DFT results

MgZnO2 in Pmn21, +1% biaxial strain in the (001) plane
functional: PBE+D3(BJ)
energy difference ΔE with respect to the unstrained lattice: 0.737 meV atom⁻¹
mean biaxial stress (tension positive): 0.906 GPa

orthorhombic ordered InCl₀.₅I₀.₅ in Amm2, #38
functional: DFT-LDA
remark: without LO-TO splitting
ω_max(Γ): 128 cm-1

tetragonal ordered Ba₀.₅Sr₀.₅TiO₃ in P4/mmm, #123
functional: SevenNet-0 (machine-learned potential)
cell volume per atom: 12.7 Å3/atom

face-centered cubic gold
functional: GGA-PBEsol
cell volume per atom: 17.0 Å3/atom
experimental value: volume 16.88 Å³/atom (293 K, diffraction)

monoclinic ordered Ge₀.₇₅Si₀.₂₅O₂ in P2, #3, +1% (001) biaxial strain
functional: rigid-ion Morse (force field)
cell volume per atom: 9.2 Å3/atom

trigonal BaSr₂O₃ in P3̄m1, #164, uniaxially strained by -1% along [0001]
functional: HSE06@PBE
computed minimum vertical band gap: 4.298 eV

tetragonal Sc₂AlN₃ in I4̄m2, #119
functional: GGA-PBEsol
conduction-band effective mass: 0.64 m0

MnNiP2O8 in P21/m
functional: r²SCAN
maximum local spin moment: 3.120 Bohr magnetons

tetragonal La₂NiSnO₆ in P4/mmm, #123, using the La₂NiGeO₆ cell parameters
functional: GGA-PBEsol
remark: doubtful
maximum local spin moment: 0.403 Bohr magnetons

hexagonal ordered Mo₀.₅W₀.₅SSe in P6̄m2, #187, -0.75% (0001) biaxial strain
functional: PBE+D3(BJ)
lattice strain Δd/d0 of the (0001) planes: 0.274 %

trigonal GeSSe in P3m1, #156
functional: PBE+D3(BJ)
cell volume per atom: 20.8 Å3/atom

rhombohedral ordered Cd₀.₄Zn₀.₆Se₀.₂Te₀.₈ in R3m, #160, at p = 1 GPa
functional: GGA-PBEsol
computed minimum vertical band gap: 0.534 eV